Calculated properties

formula & space group & case & theory & remark & result & expt. \\
\hline
V$_2$AlC & #166 & - & r2SCAN+rVV10 & - & formation energy per atom -0.51 eV per atom & V2AlC (P63/mmc): formation enthalpy -188.3 kJ/mol (298 K, from measured equilibrium temperature) \\
YCuAl & #189 & - & SevenNet-0 (machine-learned potential) & - & cell volume per atom 19.2 A^3/atom & - \\
alpha-B & R-3m & -1.2% biaxial strain in the (0001) plane & r2SCAN & - & unit cell dimension a 4.840 angstrom; c 12.53 angstrom; ρ 2.542 g cm⁻³; avg. NN distance r$_{NN}$ 1.712 angstrom; shortest bond length from B to its first coordination sphere 1.663 angstrom; longest B–X distance (X = first-shell neighbor) 1.977 angstrom & unstrained B (phase not stated): density 2.34 g/cm³ (at STP); unstrained B (α-rhombohedral, R-3m): a = 4.908, c = 12.567 Å (hexagonal axes) \\
Zr3PtAl3Si2 & P-62m & - & PBEsol & doubtful & intrinsic resistivity at 300 K 189.5 micro-ohm cm & - \\
Y$_2$NiSi & #38 & with the lattice vectors of Y$_2$IrSi & HSE06 & - & DOS within ~0.2 eV of E$_F$ 0.798 states/eV per atom; mean Fermi speed 2.656 10⁵ m/s & - \\
Ga3Al2P4As & R3m & - & optB88-vdW & - & harmonic average of the effective mass of holes over crystal directions 0.263 m_0 & - \\
Na$_2$Cu$_2$SnTe$_4$ & #12 & - & BEEF-vdW & - & cell volume per atom 27.9 A^3/atom & - \\
Si$_{11}$C & #156 & - & optB88-vdW & - & calculated VBM–CBM gap 0.00 eV & - \\
LaInSb2Te6 & Imm2 & - & optB86b-vdW & doubtful & DOS within ~0.2 eV of E$_F$ 0.380 states/eV per atom & - \\
Ga$_4$AlP$_2$BiSb$_2$ & #8 & - & HSE12s & - & harmonic average of the effective mass of holes over crystal directions 0.123 m_0; excess enthalpy over a mechanical mixture of Cm Ga$_4$AlP$_2$Sb$_3$ and Cm Ga$_4$AlP$_2$Bi$_3$ 3.355 meV per atom & - \\
Ba$_2$CoSn & #160 & - & PBEsol & - & cell volume per atom 38.2 A^3/atom & - \\
AlInS$_2$ & #166 & - & optB88-vdW & - & DOS within ~0.2 eV of E$_F$ 0.078 states/eV per atom; G$_{VRH}$ 25.72 GPa; Young's modulus E in the Hill approximation 67.34 GPa; elastic constant C$_{11}$ 111.3 GPa; elastic constant C$_{12}$ 36.27 GPa; elastic constant C$_{13}$ 30.31 GPa & - \\
V$_4$Co$_4$Si$_3$Ge & #215 & - & LDA & - & formation energy per atom -0.61 eV per atom & - \\
Ge$_2$S$_3$ & #148 & - & GAM & - & calculated direct band gap 0.658 eV & - \\
Cd$_3$MnSe$_4$ & #160 & - & PET-OMat-S (machine-learned potential) & not the ground state; without LO-TO splitting & top zone-centre optical mode 215 1/cm & - \\
LiRhTe$_2$ & #166 & - & HSE06 & - & ρ 6.659 g cm⁻³; avg. NN distance r$_{NN}$ 2.756 angstrom; unit cell dimension a 3.970 angstrom; c 20.01 angstrom; average distance from the Li site to its 6 nearest neighbors 3.024 angstrom & - \\
NaIrF6 & R-3m & - & LAK & doubtful: it includes the strain energy of another functional's geometry & formation energy per atom -2.12 eV per atom & - \\
Bi4Se3STe2 & Pm & - & LDA & doubtful: it includes the strain energy of another functional's geometry & formation energy per atom -0.28 eV per atom & - \\
Na$_4$Br$_3$I & #221 & - & HSE06 & - & unit cell dimension a 6.137 angstrom; ρ 3.294 g cm⁻³; avg. NN distance r$_{NN}$ 3.069 angstrom; average distance from Na to its 6 nearest neighbors 3.069 angstrom & - \\
Sn2PbGeSe8 & P2/m & - & MS0 & doubtful: it includes the strain energy of another functional's geometry & formation energy per atom -0.09 eV per atom & - \\
KRbNaInF6 & F-43m & - & HSE06 & - & unit cell dimension a 8.689 angstrom; ρ 3.811 g cm⁻³; avg. NN distance r$_{NN}$ 2.293 angstrom & - \\
Ga$_5$P$_2$Sb$_3$ & #160 & - & PET-MAD-S 1.6 (machine-learned potential) & - & lowest zone-centre optic mode frequency (negative when imaginary) 37.67 1/cm; lattice thermal conductivity (κ$_{xx}$ + κ$_{yy}$ + κ$_{zz}$)/3 at room temperature 17.43 W m⁻¹ K⁻¹; in-plane (⊥ c) lattice thermal conductivity at room temperature 19.38 W m⁻¹ K⁻¹; c-axis lattice thermal conductivity at room temperature 13.54 W m⁻¹ K⁻¹; isotopically pure lattice thermal conductivity κ$_{pure}$ at room temperature, averaged over x, y and z 17.78 W m⁻¹ K⁻¹ & - \\
Ba$_2$SrPbTe$_2$S$_2$ & #10 & - & AM05 & - & relative permittivity ε$_r$ (electronic contribution, averaged over directions) 7.057; polarization-averaged long-wavelength refractive index 2.657 & - \\
Ag$_4$CaSb$_2$ & #166 & - & r2SCAN & - & DOS within ~0.2 eV of E$_F$ 0.134 states/eV per atom & - \\
Cu$_2$ZnO$_4$ & #141 & - & PBEsol+DMFT & - & largest long-lived d-shell local moment in the paramagnetic state 0.020 μ_B; maximum instantaneous local moment of a d shell 0.834 μ_B & - \\
Ir$_2$SnGeSe$_8$ & #2 & - & HISS & - & calculated VBM–CBM gap 0.00 eV & - \\
RbBrF2 & P63/mmc & - & r2SCAN & - & calculated direct band gap 3.404 eV & - \\
NaBaAgSnTeS$_3$ & #1 & - & PBEsol & - & conduction-band effective mass 0.27 m_0 & - \\
Pd$_2$Si & #225 & - & HSE06 & - & bulk modulus 173 GPa & - \\
NbTiMo$_2$Si$_4$ & #6 & - & PBEsol & - & Θ$_D$ (elastic) 557.7 K & - \\
Na2ZnSiS2Se2 & Fmm2 & - & GLLB-SC & - & calculated direct band gap 3.050 eV & - \\
C$_2$CdN$_2$S$_2$ & #14 & - & r2SCAN+D3(BJ) & - & formation energy per atom 0.05 eV per atom & C2CdN2S2 (phase not stated): formation enthalpy 12.43 kcal/mol (298 K) \\